DFT results

At the r2SCAN+D3(BJ) level, C5H5NTe3 (space group P-1) shows a calculated minimum direct band gap of 0.560 eV. According to TM, Fe3Si (space group Fm-3m) has a density of states N(E) averaged over approximately EF ± 0.2 eV of 0.765 states/eV per atom, an average Fermi velocity of 2.510 10⁵ m/s, a spin polarization near the Fermi level of -2.03 % and a highest spin moment of any atom of 2.484 Bohr magnetons. In the lab, Fe3Si (Fm-3m) shows an ordered moment of 2.15 μB (Cu2MnAl type, for Fe, Fe II site). At the PBEsol level, RhBi2 (space group C2/m) shows a density of states N(E) averaged over approximately EF ± 0.2 eV of 0.552 states/eV per atom, an arithmetic mean of the Voigt and Reuss shear moduli of 17.33 GPa, a VRH-averaged elastic modulus E of 47.13 GPa, a ν_VRH of 0.360, a polycrystalline longitudinal sound velocity of 2.592 km s⁻¹ and a vt (polycrystal) of 1.212 km s⁻¹. According to HSE06, Pb3Zn2Sn3S8 (space group Cm) (remark: doubtful: the gap is so narrow that the bands may be crossed or inverted) has a calculated band gap of 0.14 eV. According to rVV10, TaNbI6Br2 (space group C2) (-1.5% strain applied along the [010] axis) (remark: doubtful: the gap is so narrow that the bands may be crossed or inverted) has a calculated minimum direct band gap of 0.179 eV. At the HSE06+D3(BJ) level, C8H7BrO2 (space group P-1) shows an electron band mass of 6.25 m0. According to PBEsol, Hf2FeCo2 (space group Immm) has a density ρ of 12.18 g/cm^3, an average nearest-neighbor distance of 2.437 Å, a unit-cell edge length a of 3.740 Å, a cell parameter along the b axis of 5.020 Å, a unit-cell edge length c of 7.710 Å and an average of the 15 shortest interatomic distances from the Hf site of 2.930 Å. At the r2SCAN level, Pt2AuCu2Pd3 (space group C2/m) shows a calculated band gap of 0.00 eV. At the HSE06 level, RuIr2Si2 (space group P-3m1) (remark: without LO-TO splitting) shows a highest optical phonon frequency at Γ of 387 1/cm. According to HSE06, Mg3Y2LuN3O3 (space group C2/m) has a calculated band gap of 2.16 eV. According to rVV10, VHf2SeS5 (space group Cm) (at a pressure of 3 GPa) has a density of states N(E) averaged over approximately EF ± 0.2 eV of 0.472 states/eV per atom, a spin polarization near the Fermi level of 92.59 % and a highest spin moment of any atom of 1.103 Bohr magnetons. According to r2SCAN+rVV10, V5ReRu4 (space group P4/mmm) has a mean atomic volume of 13.3 Å^3/atom. At the HSE06 level, Ag6ZnGa (space group P4/mmm) shows a mean atomic volume of 17.1 Å^3/atom. According to LDA, NbWS5 (space group P2_1/m) (remark: doubtful: it includes the strain energy of another functional's geometry) has an E_form of -1.11 eV per atom. According to r2SCAN, W4Ge3Si5 (space group Cm) (+3.6% biaxial strain parallel to (010)) has a unit-cell edge length a of 8.223 Å, a cell parameter along the b axis of 4.550 Å, a unit-cell edge length c of 9.549 Å, a density ρ of 10.17 g/cm^3, an average nearest-neighbor distance of 2.635 Å and a shortest bond length from Si to its first coordination sphere of 2.617 Å. According to EAM (force field), Ag3Pd5 (space group C2/m) (ordering with C2/m symmetry, 54% of pairs unlike) has a ΔE vs. Imm2 order of -1.646 meV/atom. According to GFN1-xTB (tight binding), rock-salt ZrS (space group Fm-3m) has a mean atomic volume of 20.5 Å^3/atom. Experimentally, ZrS (P4/nmm) has a volume of 19.88 Å³/atom (diffraction). According to LDA, Ti3S4SeTe (space group P3m1) has a mean atomic volume of 18.9 Å^3/atom. According to WC, HfTaNbN3 (space group P3m1) has an E_form of -1.61 eV per atom. According to MACE-MPA-0 (machine-learned potential), CdMn2SSe2 (space group Imm2) (remark: not the ground state) has an E_form of -0.52 eV per atom. According to PET-OMAD-S (machine-learned potential), Nb3TiGe2Sn2 (space group P3m1) (remark: without LO-TO splitting) has a highest optical phonon frequency at Γ of 303 1/cm. According to r2SCAN, RbAg3Br6 (space group Cmmm) has a density of states N(E) averaged over approximately EF ± 0.2 eV of 0.368 states/eV per atom. At the PBEsol level, WNi7 (space group P-6m2) (+1.5% uniaxial strain along [1-100]) shows a density of states N(E) averaged over approximately EF ± 0.2 eV of 0.992 states/eV per atom, a strain-induced change in total energy of 2.073 meV/atom and a uniaxial stress σ (positive in tension) of 4.143 GPa. At the r2SCAN0 level, MnHfF6 (space group Fm-3m) (AFM ↑↑↓↓) shows a magnetic moment per atom of 0.00 μB per atom. According to PBEsol, Mg2Zn5O7 (space group Imm2) (ordering with Imm2 symmetry, 43% of pairs unlike) has an E_rel (reference: Imm2 ordering, 29% unlike pairs) of -2.551 meV/atom. According to r2SCAN, Ti2TaAl (space group P4/mmm) has a unit-cell edge length a of 3.293 Å, a unit-cell edge length c of 6.240 Å, a density ρ of 7.451 g/cm^3 and an average nearest-neighbor distance of 2.797 Å. According to PET-OMat-S (machine-learned potential), cubic BaTiO3 (space group Pm-3m) (at 8 GPa) has a mean atomic volume of 12.5 Å^3/atom. Experimentally, BaTiO3 (Pm-3m) at ambient pressure has a volume of 12.86 Å³/atom (diffraction). At the r2SCAN+D3(BJ) level, Bi4Te4SeS (space group P2/m) (-1.5% strain applied along the [010] axis) shows a calculated minimum direct band gap of 0.612 eV. At the rev-vdW-DF2 level, MoReS4 (space group P-6m2) (at a pressure of 0.5 GPa) shows a magnetic moment per atom of 0.03 μB per atom. At the HSE06 level, BiPO4 (space group I4_1/amd) shows a threshold energy for strong absorption (10 per micrometer) of 6.083 eV, a 589 nm reflectivity of 9.609 %, a refractive index at a wavelength of 589 nm of 1.899, an extinction coefficient at 589 nm of 0.000, a refractive index at a wavelength of 193 nm of 2.664 and an extinction coefficient at 193 nm of 0.731. According to PBEsol, Ba2Hg2PBiO (space group Cm) (remark: doubtful: the cells may differ in a second way, such as a distortion that only some of them made, so their differences needn't come from the stated change) has an E_form of -0.96 eV per atom. According to PBEsol, Mg2CdZnSe4 (space group Cm) has a mean atomic volume of 25.6 Å^3/atom.